Formula & Space group & Functional & Remark & Magnetic moment [μB/atom] & experiment \\
\hline
NpIrSi & Pnma & GGA-PBE & - & 0.00 & - \\
LiMg2Ge & Fm-3m & GGA-PBE & - & 0.00 & - \\
EuCu & Pnma & r²SCAN & - & 3.68 & - \\
RuReBr$_{2}$Cl$_{4}$ & C2/m & r2SCAN+rVV10 & - & 0.00 & - \\
Fe(OH)Cl & P6$_{3}$mc & r2SCAN+rVV10 & - & 0.00 & - \\
Rb2UBr6 & C2/m & r2SCAN+rVV10 & - & 0.00 & - \\
Th$_{2}$VS$_{5}$ & C2/c & r²SCAN & - & 0.00 & - \\
Sc$_{3}$AuO & Pm$\bar{3}$m & GGA-PBE & - & 0.00 & - \\
VSbO$_{4}$ & I4$_{1}$md & r2SCAN+U & - & 0.33 & - \\
USbSe & P4/nmm & r²SCAN & the magnetic order is undecided & 0.94 & saturation moment per atom 0.56 μB (5 K, spontaneous moment from easy-axis magnetisation) \\
Lu2Sc2Ni2C5 & Pmm2 & r²SCAN & - & 0.00 & - \\
Fe$_{2}$P$_{2}$O$_{7}$ & Pmn2$_{1}$ & r2SCAN+U & - & 0.00 & - \\
Ba$_{2}$AlSbO$_{6}$ & Fm$\bar{3}$m & r2SCANh & - & 0.00 & - \\
ilmenite-type ZnSiO3 & R-3 & r²SCAN & - & 0.00 & - \\
Ag$_{2}$Mn$_{3}$Te$_{4}$ & I$\bar{4}$2m & r2SCAN+rVV10 & - & 0.00 & - \\
stannite Cu$_{2}$CdGeSe$_{4}$ & I$\bar{4}$2m & r²SCAN & - & 0.00 & - \\
NaBeAs & P4/nmm & r²SCAN & - & 0.00 & - \\
BaNbO$_{2}$N & Pmc2$_{1}$ & r²SCAN & - & 0.00 & - \\
Zr2RhCu & Fm-3m & r²SCAN & - & 0.00 & - \\
KReCl$_{4}$ & P4/mmm & r²SCAN & - & 0.00 & - \\
Ho$_{5}$In$_{3}$ & P6$_{3}$/mcm & r²SCAN & 4f moments left out & 0.00 & - \\
Y$_{3}$Sb & P6$_{3}$/mmc & GGA-PBE & - & 0.27 & - \\
K$_{2}$MgI$_{4}$ & P2$_{1}$ & r2SCAN+rVV10 & - & 0.00 & - \\
Ag2MnOF4 & P4/m & r2SCAN+U & - & 0.00 & - \\
BaSbO$_{3}$ & C2/c & r²SCAN & - & 0.00 & - \\
PbB2O3F2 & P31m & GGA-PBEsol & - & 0.00 & - \\
TlCr$_{5}$Te$_{8}$ & C2/m & r²SCAN & - & 1.07 & - \\
BaAgAs & P6$_{3}$/mmc & r2SCAN+rVV10 & - & 0.00 & - \\
ordered NiAs$_{0.75}$P$_{1.25}$ & R3 & r²SCAN & - & 0.00 & - \\
WN$_{2}$ & P6$_{3}$/mmc & r²SCAN & - & 0.00 & - \\
LaMnN$_{2}$ & I$\bar{4}$2d & GGA-PBE & - & 0.00 & - \\
Re2Co2BeSi & Cmcm & r²SCAN & - & 0.00 & - \\